DFT results

MnPSe3 (manganese phosphorus triselenide) (R-3) by DFT (LDA) → cell volume per atom 21 Å³ per atom
Hf3Zr2Se10 (P-3m1) by DFT (LDA) (remark: doubtful: the gap is so narrow that the bands may be crossed or inverted) → calculated lowest direct band-gap energy E_dir 0.900 eV
Ge2PbC3, 2D form, in-plane strain: +1.2%, biaxial by RPBE → calculated energy gap 0.0 eV
Pb8Sb4OH2 (I4/mmm) by MACE-MPA-0 (machine-learned potential) → heat of formation 0.0 eV atom⁻¹
Na5LiS6 (Amm2), at a pressure of 2 GPa by DFT-r2SCAN → cell volume per atom 20 Å³ per atom
GeSi5 (Imm2), at a pressure of 6 GPa by HSE06@PBE → calculated lowest direct band-gap energy E_dir 1.554 eV
W3MoSe6Te2 (Pmm2), +5.4% shear strain between [010] and [001] by DFT (LDA) → calculated lowest direct band-gap energy E_dir 0.916 eV
Sc2GaN3 (P-3m1) by DFT-PBEsol → calculated energy gap 0.6 eV
Ta3VO10 (Pm) by DFT-PBE → D_calc 6.510 g/cm3, average nearest-neighbor distance 1.857 angstrom, a 3.928 angstrom, unit-cell parameter b 3.817 angstrom, unit-cell edge length c 12.82 angstrom, conventional-cell β 90.09 degrees
Hg2MgTe3 (P3m1) by AM05 → cell volume per atom 35 Å³ per atom
GaAlNP (Pmm2), -0.75% uniaxial strain along [100] by DFT-PBEsol → E(ε) − E(0) 0.514 meV/atom, uniaxial stress σ (positive in tension) -1.380 GPa
rutile VO2 (P42/mnm), on the lattice of TiO2 by DFT-PBEsol → net magnetic moment μ 0.3 μB/atom
Bi4Sb2Te9, 2D form, in-plane strain: +1%, biaxial by PBE+D3 (remark: doubtful) → IP 5.2 eV
HfSnS4, 2D form by DFT-r2SCAN → calculated lowest direct band-gap energy E_dir 1.412 eV
AgZn (P4/mmm), started as P4/mmm by DFT-PBEsol → cell volume per atom 15 Å³ per atom; vs lab value: AgZn (Pm-3m): volume = 15.72 Å³/atom (diffraction)
Sn3SiO8 (Cmmm) by DFT-PBEsol → cell volume per atom 11 Å³ per atom
BaTeF6 (Fdd2) by optB88-vdW → calculated energy gap 5.2 eV
CuAl3 (P4/mmm) by DFT-PBEsol → incompressibility 106 GPa
NbRuCo (Imma), -2% biaxial strain in the (100) plane by DFT-PBEsol → electronic DOS in a window of about ±0.2 eV centered on the Fermi energy 1.319 states/eV per atom, E(ε) − E(0) 16.48 meV/atom, average in-plane stress (tensile positive) -9.971 GPa
BiGaH6 (Fm-3m) by DFT-PBEsol → calculated energy gap 0.0 eV
Ga2AlAs2P (I-4m2) by PBE+D3 → S-wave velocity of the polycrystalline material 3.208 km s⁻¹, Debye temperature from elastic constants 375.7 K
HfZrTi2Se8 (P2/m) by PW91 → calculated energy gap 0.0 eV
NiCl2 (C2/m) by rev-vdW-DF2 (remark: not the ground state) → D_calc 3.681 g/cm3, average nearest-neighbor distance 2.386 angstrom, a 5.976 angstrom, unit-cell parameter b 3.452 angstrom, unit-cell edge length c 6.008 angstrom, conventional-cell β 109.3 degrees; vs lab value: NiCl2 (hexagonal, R-3m): density = 3.55 g/cm³ (298 K)
LuInGa2O6 (P-3m1) by SevenNet-l3i5 (machine-learned potential) → heat of formation -2.2 eV atom⁻¹
HgCd4S5 (R3m) by Stillinger-Weber (force field) → incompressibility 62 GPa
Li2O (lithium oxide) (Fm-3m) by DFT-r2SCAN → cell volume per atom 8 Å³ per atom; vs lab value: volume = 8.19 Å³/atom (diffraction)
SiC (silicon carbide) (P3m1) by DFT (LDA) → cell volume per atom 10 Å³ per atom; vs lab value: SiC (24-layer polytype, R3m): volume = 10.37 Å³/atom (diffraction)
Cu2ZnSnSSe3 (Cm), (001)-plane biaxial strain: +2% by PBE+D3 → cell volume per atom 23 Å³ per atom
In3Ga4AlAs8 (Pm), (001)-plane biaxial strain: +1% by DFT-PBE → a 5.952 angstrom, unit-cell parameter b 4.218 angstrom, unit-cell edge length c 16.71 angstrom, D_calc 4.947 g/cm3, average nearest-neighbor distance 2.536 angstrom, minimum distance from In to its nearest neighbors 2.636 angstrom
stannite-type Cu2CoSiS4 by DFT-PBEsol → electronic DOS in a window of about ±0.4 eV centered on the Fermi energy 0.409 states/eV per atom, max. atomic spin moment ms 1.924 μ_B
GaAlSb2 (P3m1) by PBEsol+D3 → cell volume per atom 29 Å³ per atom
PdPtSTe (Pmm2) by DFT (LDA) (remark: doubtful: it includes the strain energy of another functional's geometry) → heat of formation -0.2 eV atom⁻¹